Simulation summary

1. 2H-Si0.5Ge0.5, (11-20) biaxial strain, ε = +2.4%: LAK cell volume per atom 22.9 Å³ per atom
2. B2 VRu (space group Pm-3m): SevenNet-l3i5 (machine-learned potential) cell volume per atom 13.7 Å³ per atom [measured: volume 13.50 Å³/atom (diffraction)]
3. BiO2 (space group Fm-3m): r²SCAN+rVV10 cell volume per atom 13.4 Å³ per atom [measured: BiO2 (P21/m): volume 23.80 Å³/atom (298 K, diffraction)]
4. MgCd2Zn3O6 (space group P3m1, trigonal): PBE cell volume per atom 13.8 Å³ per atom
5. ZrSSe (space group P-6m2, hexagonal): optB88-vdW cell volume per atom 24.1 Å³ per atom
6. Na2FeC2O6 (space group R-3, rhombohedral): PBE+U cell volume per atom 11.2 Å³ per atom
7. SnPtS4 (space group P2/m, monoclinic): PBE+D3(BJ) cell volume per atom 20.0 Å³ per atom
8. V3C2 (space group Pnma, orthorhombic): PBE cell volume per atom 9.6 Å³ per atom
9. NbNO (space group I41md), +1% uniaxial strain along [110]: WC cell volume per atom 13.1 Å³ per atom [measured: unstrained NbNO (P21/c): volume 10.65 Å³/atom (diffraction)]
10. Ni5AuZn6 (space group Pmmm, orthorhombic): PET-OMat-S (machine-learned potential) cell volume per atom 12.7 Å³ per atom
11. ordered SnS0.5Se1.5 (space group P-3m1, trigonal), 25% unlike-species pairs, P-3m1 ordering: PBE+D3(BJ) cell volume per atom 24.7 Å³ per atom
12. Ag3Sb (space group P-6m2, hexagonal): PET-MAD-S 1.6 (machine-learned potential) cell volume per atom 20.1 Å³ per atom [measured: Ag3Sb (Pmm2): volume 18.93 Å³/atom (diffraction)]
13. AlB4N5 (space group R3m, rhombohedral), (10-10) biaxial strain, ε = +1%: PET-MAD-S 1.6 (machine-learned potential) cell volume per atom 6.9 Å³ per atom
14. Li2PtPdZn4 (space group R-3m, rhombohedral): PBEsol cell volume per atom 13.3 Å³ per atom
15. MgMnO2 (space group C2/m, monoclinic): PBE cell volume per atom 10.3 Å³ per atom
16. AuGaCl4 (space group Cmmm, orthorhombic): PBE+D3(BJ) cell volume per atom 23.9 Å³ per atom
17. HfMoO5 (space group I4mm): PET-OMat-S (machine-learned potential) cell volume per atom 19.4 Å³ per atom
18. Pd8In3Sn (space group P-6m2), at 12 GPa: r²SCAN cell volume per atom 15.7 Å³ per atom
19. PdGeO2 (space group R-3m, rhombohedral), (0001) biaxial strain, ε = +1.2%: PBEsol cell volume per atom 12.2 Å³ per atom
20. Ti3GeO8 (space group P2/m): MACE-MPA-0 (machine-learned potential) cell volume per atom 10.4 Å³ per atom
21. Ta3Ge4Si2 (space group C222, orthorhombic), -1% axial strain in the [001] direction: PBEsol cell volume per atom 15.2 Å³ per atom
22. Al2AsSb (space group Pmn21): LDA cell volume per atom 25.2 Å³ per atom
23. BaCaTa2O6 (space group I-42m, tetragonal): MACE-MPA-0 (machine-learned potential) cell volume per atom 13.4 Å³ per atom
24. TlTe (space group I4/mcm, tetragonal): r²SCAN cell volume per atom 33.6 Å³ per atom [measured: volume 32.37 Å³/atom (diffraction)]